Calculated properties

Crystal & Symmetry & Case & Theory & Remark & Result & observed \\
\hline
MgCr2O4 & Cmcm & - & r2SCAN & - & crystal cohesive energy 5.40 eV atom⁻¹ & - \\
BaSrTi2O6 & Fm-3m & - & PBEsol & - & volume 12.2 A^3/atom & - \\
La3CuGeSe7 & P63 & - & PBEsol & - & lattice constant a 10.628 Å; c-axis lattice parameter 6.084 Å & a = 10.62 Å (hexagonal) \\
hexagonal La2O2S & P-3m1 & - & PBE & - & lattice constant a 4.064 Å; c-axis lattice parameter 6.967 Å & a = 4.04 Å (hexagonal) \\
SeCl4 & C2/c & - & HSE06 & it relaxed far from the starting structure & lattice constant a 18.480 Å; cell length b 9.972 Å; c-axis lattice parameter 18.800 Å; lattice parameter β 123.73 deg & - \\
hexagonal Laves phase ZrAl2 & - & - & rVV10 & - & E_form -0.54 eV atom⁻¹ & formation enthalpy -168.9 kJ/mol (C14 Laves, MgZn2 type (hP12), 298 K, solution calorimetry in liquid Al) \\
wulfenite (PbMoO4) & I41/a & - & r2SCAN0 & without LO-TO splitting & maximum zone-center phonon frequency (no LO-TO splitting) 937 cm⁻¹ & highest zone-centre phonon 876 cm⁻¹ (tetragonal wulfenite, powder, Raman spectroscopy) \\
Os2Si3 & Pbcn & - & r2SCAN+rVV10, corrected for spin-orbit coupling & - & E_form -0.42 eV atom⁻¹ & formation enthalpy -49.5 kcal/mol, or -0.429 eV/atom (298 K) \\
rock-salt NbC & - & - & BLYP & the same as without the splitting, since it is a metal in BLYP & highest zone-center phonon frequency with LO-TO splitting 473 cm⁻¹ & - \\
K2EuSiSe5 & P21/c & - & B3LYP & - & calculated energy gap 2.39 eV & band gap 2.0 eV (monoclinic) \\
Ce6Si4S17 & P-1 & - & RPBE & - & volume 25.1 A^3/atom & volume 23.41 Å³/atom (diffraction) \\
EuIr2Si2 & I4/mmm & - & r2SCAN & - & volume 17.1 A^3/atom & volume 16.78 Å³/atom (diffraction) \\
tetragonal BaMoO4 & - & - & PET-OMat, Reuss's bound at 300 K, on a structure that the potential relaxed and DFT didn't & - & bulk modulus B0 50 GPa & bulk modulus 56 GPa (scheelite, high-pressure synchrotron powder X-ray diffraction) \\
perovskite BaZrS3 & Pnma & - & B3LYP & - & calculated direct band gap 2.28 eV & band gap 1.73 eV (perovskite, direct, UV-Vis and photoluminescence) \\
scacchite (MnCl2) & - & - & vdW-DF-cx & in its own antiferromagnetic order & total magnetic moment per atom 0.00 μ_B/atom & - \\
rhombohedral BiI3 & - & - & vdW-DF2 & - & lattice constant a 7.889 Å; c-axis lattice parameter 21.513 Å & a = 7.512, c = 20.7 Å (polycrystal) \\
spinel Ag2WO4 & - & - & HSE06, corrected for spin-orbit coupling & - & E_form -1.25 eV atom⁻¹ & Ag2WO4 (phase not stated): formation enthalpy -221.2 kcal/mol (298 K) \\
alpha-CoI2 & P-3m1 & on the r2SCAN+U+rVV10 structure & B3LYP & it relaxed far from the starting structure & calculated energy gap 2.67 eV & - \\
Ti5Si3 & P63/mcm & - & revPBE & - & E_form -0.76 eV atom⁻¹ & formation enthalpy -580 kJ/mol (298 K) \\
cubic ThO2 & - & single point on the r2SCAN geometry & DD-r2SCANH with spin-orbit coupling & - & calculated direct band gap 6.99 eV & band gap 5.75 eV \\
rock-salt RbI & Fm-3m & on the r2SCAN+rVV10 structure & r2SCAN+rVV10 with independent particles and G0W0's gap & - & high-frequency dielectric constant ε∞ 2.61 & electronic permittivity 2.6 (table mostly at 300 K) \\
zircon-type ErVO4 & - & - & HSE06 & - & effective isotropic shear modulus μ 57.2 GPa; isotropic Young's modulus 152 GPa; isotropic Poisson's ratio 0.326; second-order elastic constant C11 261 GPa; second-order elastic constant C12 51.1 GPa; second-order elastic constant C13 92.2 GPa & C11 256.6 GPa (Brillouin scattering), C12 53 GPa (Brillouin scattering), C13 79 GPa (Brillouin scattering) \\
Mn5Si3-type Y5Si3 & - & - & PBE+D3 & - & lattice constant a 8.373 Å; c-axis lattice parameter 6.280 Å & a = 8.4, c = 6.3 Å (D8_8) \\
NdAlGe & I41md & - & AM05 & - & lattice constant a 4.206 Å; c-axis lattice parameter 14.662 Å & a = 4.226, c = 14.604 Å (tetragonal LaPtSi type, 20 K, neutron powder diffraction) \\
cubic Mg2Sn & - & - & AM05 & - & volume 25.7 A^3/atom & volume 25.80 Å³/atom (diffraction) \\
Tl2SnS3 & C2/m & - & PBE0 & - & volume 29.1 A^3/atom & volume 27.15 Å³/atom (diffraction) \\
alpha-Gd & - & - & PBE0 & - & bulk modulus B0 40 GPa & bulk modulus 38.3 GPa (measurement temperature between 1 and 300 K) \\
B20 MnSi & P213 & - & r2SCAN+D3 & - & lattice constant a 4.534 Å & a = 4.557 Å (cubic) \\
Fe2(SeO3)3 & P63/m & - & BLYP & - & lattice constant a 8.322 Å; c-axis lattice parameter 7.601 Å & a = 7.872, c = 7.326 Å (single crystal, single-crystal X-ray diffraction) \\
Hg3Se2Br2 & C2/m & geometry: r2SCAN-rVV10 & TASK & - & calculated direct band gap 2.56 eV & band gap 2.22 eV (direct) \\
Na6Si3OS8 & P21/c & - & vdW-DF2 & - & E_form -1.32 eV atom⁻¹ & - \\
1:2 ordered perovskite Ba3MgNb2O9 & - & - & PBE0 & of the electrons alone, at long wavelengths & index of refraction (n) 2.06; optical anisotropy Δn 0.0294 & - \\